YSeO₃F in P2₁/m, -0.75% uniaxial strain along [100] by r²SCAN => mean atomic volume 16.7 Å³/atom
BaCu₂InSn in I4̄m2 by r²SCAN => mean atomic volume 23.6 Å³/atom
Zr₃S₄Te₂ in P3̄m1 by rVV10 => mean atomic volume 25.8 Å³/atom
YIn₂Al in P4/mmm by rVV10 => mean atomic volume 23.6 Å³/atom
Ba₃Sr₃As₂PBr₃ in Cm by PET-MAD-S 1.6 (machine-learned potential) => mean atomic volume 35.5 Å³/atom
PdCuO₂ in C2/m by r²SCAN => mean atomic volume 12.8 Å³/atom
TaRuP in F4̄3m by SCAN+rVV10 => mean atomic volume 16.2 Å³/atom
MoRu₂Ni in P4/mmm by SOGGA => mean atomic volume 12.9 Å³/atom
PtRhB₂ in I4̄m2, at 1.5 GPa by r²SCAN => mean atomic volume 13.3 Å³/atom
ordered AgHg₂BSe₁.₅S₂.₅ in P1 by PET-MAD-S 1.6 (machine-learned potential) => mean atomic volume 22.0 Å³/atom
Li₂CdSiSe₄ in I4̄, -2.4% uniaxial strain along [100] by r²SCAN => mean atomic volume 24.1 Å³/atom
MgHg2ZnSe4 in R3m, +2.4% uniaxial strain along [0001] by r2SCAN+SOC => mean atomic volume 27.0 Å³/atom
In₃Ga₂AlP₂As₄ in P1 by PBEsol => mean atomic volume 24.3 Å³/atom
AuCuInGaTe4 in I-4 by PBEsol => mean atomic volume 29.5 Å³/atom
ordered Sr₀.₅Ca₀.₅BiO₃ in R3 by PET-MAD-S 1.6 (machine-learned potential) => mean atomic volume 15.2 Å³/atom
Ti₃Ta₂NbW₃Al₃ in Imm2 by r²SCAN => mean atomic volume 16.4 Å³/atom
Li5H4F in R-3m by HSE06 => mean atomic volume 8.0 Å³/atom
ordered Mo₀.₅W₀.₅O₃ in P4/n by PBEsol => mean atomic volume 13.5 Å³/atom
zirconium disulfide in P2₁/m by MS0 => mean atomic volume 20.8 Å³/atom
VPd7 in I4/mmm by HSE06 => mean atomic volume 14.6 Å³/atom
lithium peroxide in P6̄2m by rSCAN => mean atomic volume 8.0 Å³/atom; vs measured: LiO (P63/mmc): volume 8.47 Å³/atom (diffraction)
SnPb₃SeTe₃ in R3m by r2SCAN+rVV10 => mean atomic volume 32.2 Å³/atom
Sc₂WB₆ in P6/mmm by r²SCAN => mean atomic volume 9.3 Å³/atom
YAgNiB₂C in I4̄m2 by LDA => mean atomic volume 11.7 Å³/atom